DFT results

Li6Al2GeO8 in P-1 by DFT (r2SCAN) => V/N 10.1 Å^3/atom
FeOCl-type zirconium nitride chloride by vdW-DF3-opt2 => V/N 19.6 Å^3/atom; vs experiment: ZrNCl (R-3m): volume = 17.29 Å³/atom (diffraction)
diamond-cubic Ge in Fd-3m by r2SCAN+rVV10 => V/N 22.6 Å^3/atom; vs experiment: volume = 22.64 Å³/atom (298 K, diffraction)
cesium lithium molybdate in I-4 by DFT (r2SCAN) => V/N 20.5 Å^3/atom
calcium zirconium borate in R-3 by DFT (r2SCAN) => V/N 11.3 Å^3/atom
lithium metagermanate in C2/m by DFT (r2SCAN) => V/N 8.4 Å^3/atom; vs experiment: Li2GeO3 (Cmc21): volume = 10.66 Å³/atom (diffraction)
IrSc2 in I4/mmm by DFT-PBE => V/N 20.3 Å^3/atom
tetragonal potassium azide by r2SCAN+rVV10 => V/N 15.8 Å^3/atom; vs experiment: volume = 16.62 Å³/atom (diffraction)
cesium nitrite in P3121 by DFT (r2SCAN) => V/N 20.3 Å^3/atom
cubic sodium chlorate by DFT (r2SCAN) => V/N 14.0 Å^3/atom; vs experiment: volume = 14.05 Å³/atom (diffraction)
cesium strontium bromide in Pnma by r2SCAN+rVV10 => V/N 39.8 Å^3/atom
B8HLa2Pt8 in P-1, NSP calculation by DFT (r2SCAN) => V/N 13.3 Å^3/atom